Calculated properties

| Formula | Symmetry | System | expt. | Method | Result |
|---|---|---|---|---|---|
| Hf3H2Te2 | I41/acd | (001) surface | - | r2SCAN | surface energy per unit area 0.08 J/m^2 |
| Mg₄Zn₃O₇ | Cmmm | - | - | HISS | theoretical HISS band gap 4.78 eV; theoretical HISS minimum direct gap minus fundamental gap 1.24 eV |
| WRu₃(0001) surface | P-6m2 | - | - | r2SCAN | H adsorption energy (r2SCAN) -0.63 eV; r²SCAN adsorption energy of OH -0.46 eV; atomic hydrogen adsorption energy minus OH adsorption energy from the r²SCAN meta-GGA -0.17 eV |
| YBiAlRhO6 | P-1 | - | - | DD-r²SCANH with spin-orbit coupling | bandgap difference (lowest direct − fundamental, DD-r2SCANH) 0.28 eV |
| YTi3TaN5 | Pmmn | - | - | PBEsol | bulk modulus B 265 GPa |
| KCuO₂ | Pnma | - | - | r²SCAN+U | theoretical minimum direct energy gap 2.00 eV |
| LiTeO3 | R3 | - | - | HSE06 | theoretical energy gap 2.48 eV |
| Gd₇Cu₁₆TaO₃₂ | P1 | - | - | r²SCAN+U | V/N 11.2 Å³ per atom |
| KAgAl3 | I4mm | (112) surface | - | r2SCAN | surface energy per unit area 0.65 J/m^2 |
| MnFe₂S₄ | I-4 | start: r²SCAN | - | G0W0@r²SCAN | fundamental gap from single-shot GW on top of r²SCAN 1.54 eV; minimum direct quasiparticle gap within a single spin channel (G_0W_0, r²SCAN starting point) 1.96 eV; CBM spin splitting (G0W0, r²SCAN starting point) 0.14 eV; valence band edge spin splitting (G0W0 on r2SCAN) 0.42 eV |
| MgZn₂O₃(10-10) surface | P31m | - | - | r2SCAN | H₂ adsorption energy ΔE_ads in the molecular state from r2SCAN -0.20 eV |
| TiNbCN | P4/mmm | - | - | r2SCAN | calculated density 6.63 g cm⁻³; formation energy with respect to competing phases 68 meV/atom; crystal binding energy relative to isolated atoms 7.09 eV per atom; DOS at E_F 0.38 per eV per atom |
| VP2O7 | P-1 | - | - | r²SCAN+U | calculated density 2.69 g cm⁻³; formation energy with respect to competing phases -9 meV/atom |
| Mg₄CdO₅ | C2/m | - | - | HSE06 | theoretical energy gap 4.43 eV |
| Bi₃Ge₅PoO₁₅(BO₃) | P1 | - | - | r²SCANh | magnetization M 0.00 Bohr magnetons per atom |
| NaLaCdTeO₆ | Pc | - | - | HSEsol | magnetization M 0.00 Bohr magnetons per atom |
| HgGeTeO₆ | P312 | - | - | r²SCAN+rVV10 | enthalpy of formation -1.24 eV per atom |
| Y₃GaS₂ | Immm | - | - | r2SCAN | magnetization M 0.00 Bohr magnetons per atom |
| Tl₂Mg₁₂Cd₄InAlSe₁₈ | Pm | - | - | r2SCAN | shear modulus 17 GPa; E-modulus 46 GPa |
| Sr12Ca4BiAs3Te10 | Pm | - | - | r²SCAN+rVV10 | enthalpy of formation -1.76 eV per atom |
| Ca₃Al₂Hf₂SiO₁₂ | I4₁22 | site: Ca2 | - | PBEsol, at the ground state's structure | estimated energy separation from the Ce³⁺ 5d state to the conduction band minimum 0.68 eV |
| La₂Cu₂Te | R-3m | - | - | r2SCAN | magnetization M 0.00 Bohr magnetons per atom |
| NaTi₂N₃(01-11) surface | P-3m1 | - | - | r2SCAN | surface energy per unit area 1.43 J/m^2 |
| KGeSi2As3 | C2/m | - | - | r²SCAN+rVV10 | magnetization M 0.00 Bohr magnetons per atom |
| Mg₃NiSbTe₂ | R3m | - | - | r²SCAN+rVV10 | V/N 22.8 Å³ per atom |
| Ni₃B(110) surface | Pnma | spin-unpolarized | - | r²SCAN+rVV10 | surface energy per unit area 2.91 J/m^2 |
| VCu₇P₄ | P-43m | - | - | r2SCAN | bulk modulus B 135 GPa |
| TaNbSi2Sb2 | P4mm | - | - | r2SCAN | V/N 18.2 Å³ per atom |
| Cu2CdGe3S8 | R-3m | - | - | r2SCAN | enthalpy of formation -0.36 eV per atom |
| AgCd₂AlO₄(101) surface | I-42m | - | - | r2SCAN | surface energy per unit area 0.98 J/m^2 |
| Lu₂Y₂C₃ | I-4 | - | - | HSE06 | theoretical minimum direct energy gap 1.12 eV; theoretical band gap including spin-orbit coupling 1.10 eV |
| BC8 Sn | - | - | Sn (I41/amd): volume = 27.05 Å³/atom (diffraction) | r²SCAN+rVV10 | V/N 31.6 Å³ per atom |